DFT results

PBE0@PBE gives the (11-20) surface of NaYF4 [R-3m] (5.9 Å film) a theoretical band gap of 8.84 eV.
LAK predicts that a (001) slab of TiO2(B) (6.3-Å-thick slab) has a theoretical band gap of 3.07 eV. In experiments on TiO2 (TiO2 (B), C2/m), the band gap is 3.0 eV (n-type).
rev-vdW-DF2 predicts that a (100) slab of LiAuO (lithium gold oxide) [I4/mmm, no. 139] (4.6-Å-thick slab) has a theoretical band gap of 0.00 eV.
r²SCAN predicts that the (10-11) surface of CaMg2Sb2 [P-3m1] (10.6 Å film) has a theoretical band gap of 1.28 eV.
HSE06@PBE predicts that a (100) slab of ZnYAsO [P4/nmm, no. 129] (7.9-Å-thick slab) has a theoretical band gap of 1.61 eV. Experiment gives bulk ZnYAsO (P4/nmm) a band gap of 1.9 eV (optical).
GGA-PBE gives a slab cut parallel to the (11-20) plane of CdHgTe2 (cadmium mercury telluride) (film thickness ~9 Å, {110}-oriented with respect to the parent cubic axes, Se in place of the outermost Te) a theoretical band gap of 0.75 eV.
HSE06@PBE gives a (110) slab of zinc-blende CdTe (9.3-Å-thick slab) a theoretical band gap of 2.04 eV. Experimentally, bulk CdTe (cubic, F-43m) has a band gap of 1.44 eV (direct).
PBE+D3(BJ) predicts that an ultrathin sheet of AgAlCl4 (silver aluminum chloride) [C2/m, no. 12] (2-layer-thick film) has a theoretical band gap of 3.05 eV.
rev-vdW-DF2 gives an ultrathin sheet of BAs [P3m1, no. 156] (number of layers: 1) a theoretical band gap of 0.78 eV. In experiments on bulk BAs (cubic, F-43m), the band gap is 1.81 eV.
GGA-PBE predicts that fergusonite NbYO4 has a theoretical band gap of 3.67 eV. Experimentally, NbYO4 (C2/c) has a band gap of 4.1 eV.
GGA-PBE predicts that a (11-20) slab of In4NP3 [R3m, no. 160] (4.1-Å-thick slab) has a theoretical band gap of 1.57 eV.
GGA-PBEsol predicts that SiGeO4 [I41md] has a theoretical band gap of 3.01 eV.
GLLB-SC gives Sn2Pt2S7Se [Cm] a theoretical band gap of 1.60 eV.
GGA-PBEsol predicts that the (111) surface of PdRu3 [Pm-3m] (13.1 Å film) has a theoretical band gap of 0.00 eV.
LAK predicts that Al2B2AsP2Sb [P1, no. 1] has a theoretical band gap of 0.00 eV.
GGA-PBE gives a (10-10) slab of TiAl intermetallic [P-3m1, no. 164] (10.2-Å-thick slab) a theoretical band gap of 0.00 eV. As measured, bulk TiAl (phase not stated) has a band gap of 0 eV (metallic, no gap).
HSE06@PBE gives a (110) slab of zinc-blende CdSe [F-43m, no. 216] (4.3-Å-thick slab) a theoretical band gap of 2.69 eV. In the lab, bulk CdSe (zincblende, F-43m) shows a band gap of 1.7 eV (300 K).
HSE06@PBE predicts that an ultrathin sheet of 2H epsilon-GaSe (3-layer-thick film) has a theoretical band gap of 1.95 eV. Experimentally, GaSe (trilayer, P-6m2) has a band gap of 2.3 eV (few layers, film, 3 layers, scanning tunnelling spectroscopy).
PBE+D3 gives In4AlP3As2 [Cm] a theoretical band gap of 0.56 eV.
GLLB-SC predicts that a (110) slab of zinc-blende SiGe [F-43m, no. 216] (H-terminated 7.9 Å slab) has a theoretical band gap of 1.91 eV. In the lab, Si0.5Ge0.5 (alloy, amorphous) shows an optical gap of 1.43 eV (film, hydrogenated a-Si,Ge:H, about 50 at.% Ge, magnetron sputtered, Tauc plot).
HSEsol gives a (010) film of CaF2 (about 7 Å thick, with H for the outermost F) a theoretical band gap of 5.66 eV.
GGA-PBE gives an ultrathin sheet of C [Fmmm, no. 69] (number of layers: 1) a theoretical band gap of 0.00 eV. Experiment gives C (graphene) a band gap of 0.0 eV (monolayer, large-area graphene, zero-gap).
HSE06@PBE predicts that Y4S3O3 [Pnc2, no. 30] has a theoretical band gap of 3.77 eV.
GGA-PBEsol predicts that RbKGa2H8 [Cmmm] has a theoretical band gap of 0.00 eV.